Simulation summary

Interstitial Ag in zinc-blende InAs (space group F-43m) was studied in the study of a defect (r2SCAN+rVV10, against HSE06's band edges), where its E_form (mid-gap Fermi level, growth conditions favoring the defect) equals 0.90 eV and its ΔEf of the interstitial (EF at mid-gap, μ of the pure element) equals 0.90 eV.
CuCd2AlTe4 (space group Pmn21, No. 31) was studied in HSE06+D3, where its calculated min. direct gap equals 2.05 eV, its calculated Eg (with SOC) equals 1.79 eV, its theoretical density equals 5.77 g/cm3 and its decomposition energy ΔEd (compound minus competing phases) equals 14 meV/atom.
gallium antimonide was studied in DFT (r2SCAN), where its theoretical density equals 5.52 g/cm3, its decomposition energy ΔEd (compound minus competing phases) equals -235 meV/atom and its cohesive energy of the solid equals 2.93 eV per atom. When it is measured, the density is 5.62 g/cm³ (298 K) and the cohesive energy is 3 eV per atom (zincblende).
Within DFT (r2SCAN), the (001) surface of Fe3Ni4 (space group I4/mmm, No. 139) is found to have a surface energy σ of 2.38 J/m^2.
Within r2SCAN+rVV10, YCoZn11 (space group C2/m, No. 12) is found to have a shear modulus μ of 53 GPa and a Young's modulus E of 135 GPa.
A Sb-on-Se substitution in C2N2Se (space group Cmce, No. 64) was studied in r2SCAN+rVV10, against HSE06's band edges, where its donor ionisation energy (EC − ED) equals 3.97 eV, its acceptor energy level EA measured from the top of the valence band equals 3.18 eV, its depth of the defect's deepest level from the nearer band edge equals 1.66 eV, its defect emission peak energy equals 2.93 eV and its classical capture barrier equals 8.64 eV.
CuTaS3 (space group Pnma, No. 62) was studied in hybrid DFT (HSE06), where its Nv*K* for holes (HSE06) equals 3.9, its HSE06 hole effective mass along the lightest direction equals 0.63 m_0, its maximum effective mass of holes over all directions with the HSE06 hybrid functional equals 6.77 m_0, its HSE06 minimum direct VB1–VB2 splitting near the VBM equals 0.00 eV, its assured Nv*K* for holes (HSE06) equals 3.9 and its assured HSE06 hole DOS effective mass equals 2.83 m_0.
The (120) surface of Y16Al15VO48 (space group P-1) was studied in DFT (r2SCAN), where its surface energy σ equals 1.66 J/m^2.
A neutral vacancy on the Te sublattice in ZnBe3Te4 (space group R3m, No. 160) (Te-rich conditions) was studied in r2SCAN+rVV10, where its defect formation energy equals 2.36 eV.
Within r2SCAN+rVV10, NaCuTiS3 (space group Pnma, No. 62) is found to have a shear modulus μ of 26 GPa and a Young's modulus E of 66 GPa.
Within r2SCAN+U, Er8Mn3Mo5O28 (space group C2) is found to have a shear modulus μ of 83 GPa and a Young's modulus E of 215 GPa.
CrVO4-type indium phosphate was studied in the study of doping limits (r2SCAN, against HSE06's band edges), where its n-type doping limit below the conduction band minimum equals -0.57 eV and its p-type pinning energy relative to the VBM equals 0.75 eV.
Within r2SCAN+rVV10, MgZn3Te4 (space group I-42m) is found to have a theoretical density of 5.16 g/cm3, a decomposition energy ΔEd (compound minus competing phases) of 14 meV/atom and a cohesive energy of the solid of 2.75 eV per atom.
alpha2-trititanium aluminide (nonmagnetic calculation) was studied in DFT (r2SCAN), where its V/N equals 16.6 Å³/atom. Experimentally, Ti3Al (P63/mmc) has a volume of 16.72 Å³/atom (300 K, diffraction).
Within hybrid DFT (HSE06), MgCd2ZnSe4 (space group I-4, No. 82) is found to have a calculated min. direct gap of 2.16 eV, a theoretical density of 4.89 g/cm3 and a decomposition energy ΔEd (compound minus competing phases) of 7 meV/atom.
Within r2SCAN+rVV10, AgIn2AsS2 (space group Cc) is found to have a formation energy from the elements of -0.46 eV per atom.